With MACE-MPA-0 (machine-learned potential), we obtain for HfSrSb (space group I4/mmm, No. 139) a compression modulus of 50 GPa.
Calculations on InAuIrHf (space group F-43m, No. 216) (lattice fixed to that of HfIrCuIn) with HSE12s+SOC yield a density of states within about 0.2 eV of the Fermi energy of 0.411 states/eV per atom and a mean magnitude of the group velocity on the Fermi surface of 6.268 10⁵ m/s.
Calculations on Zn4BeSeTe4 (space group Imm2, No. 44) (-1.5% isotropic strain within the (001) plane) with DFT (PBEsol) yield an E_strained − E_unstrained of 2.779 meV per atom and an average in-plane stress (tensile positive) of -1.186 GPa.
With HSEsol, we obtain for AgScY2 (space group P4mm, No. 99) (lattice fixed to that of Y2ScZn) a density of states within about 0.2 eV of the Fermi energy of 1.185 states/eV per atom and a mean magnitude of the group velocity on the Fermi surface of 2.730 10⁵ m/s.
With HISS, we obtain for wurtzite CdO (space group P63mc) (+4.5% biaxial strain in the (10-10) plane, other dimensions held) a calculated band gap E_g of 1.79 eV. In experiments on unstrained CdO (Fm-3m), the optical gap is 2.5 eV.
With DFT-LDA, we obtain for RhIr2ScB2 (space group Cmmm, No. 65) a density of states within about 0.2 eV of the Fermi energy of 0.465 states/eV per atom.
Calculations on GaCuMg2Se4 (space group I-42m, No. 121) with DFT (PBEsol) yield a compression modulus of 58 GPa.
Calculations on Ti4S5 (space group I4/m, No. 87) with r2SCAN meta-GGA yield a minimum optical phonon frequency ω_min at the Γ point (imaginary modes negative) of -50.09 cm^-1.
Calculations on Sc2N (space group P6_3mc, No. 186) with PET-OMat-S (machine-learned potential) yield a C44 of 20.26 GPa, a ν (Hill average) of 0.286, an isotropic aggregate V_P of 6.557 km/s, a polycrystalline shear wave velocity of 3.592 km/s and an elastic Debye temperature θ_D of 471.1 K.
With DFT (PBEsol), we obtain for PtSb2 (space group Fm-3m, No. 225) (remark: without LO-TO splitting) a highest phonon wavenumber at q = 0 (without LO–TO splitting) of 138 cm^-1. In experiments on PtSb2 (Pa-3), the highest zone-centre phonon is 202 cm⁻¹ (single crystal, 295 K, far-infrared reflectivity).
With DFT (PBEsol), we obtain for ordered AlAs0.5Sb0.5 (space group Pmn2_1, No. 31) (at 1.5 GPa) a minimum optical phonon frequency ω_min at the Γ point (imaginary modes negative) of 36.53 cm^-1, a directionally averaged lattice thermal conductivity κ_L at 300 K of 21.11 W m⁻¹ K⁻¹ and a κ_l,avg (300 K, no isotope scattering) of 21.35 W m⁻¹ K⁻¹.
With PET-OMat-S (machine-learned potential), we obtain for CoRu2Mo (space group P4/mmm, No. 123) a minimum optical phonon frequency ω_min at the Γ point (imaginary modes negative) of 119.3 cm^-1.
Calculations on MgPd2Cu (space group P4/mmm) with r2SCAN meta-GGA yield an E_form of -0.46 eV/atom.
Calculations on SnRhCoMn (space group Pmmm, No. 47) with optB88-vdW yield a magnetic moment of 1.20 Bohr magnetons per atom. As measured, SnRhCoMn (F-43m) has a saturation moment per atom of 1.208 μB (5 K, SQUID magnetometry).
Calculations on IrLu (space group P6_3/mmc, No. 194) with optB88-vdW yield a mean atomic volume of 21.7 A^3/atom. As measured, IrLu (Pm-3m) has a volume of 18.50 Å³/atom (diffraction).
Calculations on GaO (space group Immm, No. 71) with SevenNet-l3i5 (machine-learned potential) yield a mean atomic volume of 14.5 A^3/atom.